Simulation summary

Formula	Space group	System	Theory	Remark	Calculated band gap [eV]	observed
monoclinic O9 P2 Te2	Cc	+1.5% uniaxial strain along [100], other dimensions held	DFT (PBEsol)	-	3.6	unstrained O9 P2 Te2 (Cc): band gap 4.3 eV
B20 RuGe	P2$_1$3	-	hybrid DFT (HSE06)	doubtful: the step to a band edge, which was taken from another method's bands, may not hold here	0.6	band gap 0.15 eV (B20 cubic, ceramic, electrical resistivity)
tetragonal Ge1 O8 Pb2 Si1	P$\bar{4}$m2	-	revPBE+D3(BJ)	-	0.7	-
SbBN2	Amm2	-	rVV10	-	0.0	-
trigonal Cd1 Mg2 O4 Zn1	P3m1	+6.75% shear strain between [1-100] and [0001]	GW (G0W0@PBE)	-	2.0	-
GeO2	P6322	-	DFT (PBEsol)	-	3.1	GeO2 (rutile, P42/mnm): band gap 4.68 eV
orthorhombic Br2 Cu1 F2 Sb1	Pmn2$_1$	on the lattice of CuSbF2Cl2	PBEsol0	-	2.9	-
BaSrTiHfO6	I-4	-2% biaxial strain in the (110) plane	hybrid DFT (HSE06)	-	4.2	-
rhombohedral Sn1 Te4 Ti1 Zn1	R3m	-	vdW-DF-C09	-	0.0	-
rhombohedral Li16 Nb1 O1 P8 Ta1	R3	+1.5% biaxial strain in the (0001) plane, other dimensions held	HSE06@PBE	doubtful: the k-points may have missed a band edge, or a crossing of bands	2.5	-
rhombohedral ordered W$_{0.5}$Mo$_{0.5}$	R$\bar{3}$m	at 12 GPa	DFT (PBEsol)	-	0.0	-
tetragonal Fe1 Mn1 Nb2	P4/mmm	-	DFT (PBEsol)	-	0.0	-
trigonal Ba1 O9 Sr2 Ti3	P$\bar{3}$m1	+2% biaxial strain in the (11-20) plane	DFT (PBEsol)	-	1.7	-
tetragonal O6 Sn1 Sr2 Zr1	P4/mmm	at 9 GPa	PBE0@PBE	-	5.4	-
monoclinic Ge2 O8 Si1 Sn1	P2/m	-0.5% biaxial strain in the (001) plane	DFT (r2SCAN)	-	2.5	-
tetragonal Ge1 Hf2 O8 Si1	I$\bar{4}$m2	-	HSE06@PBE	-	6.8	-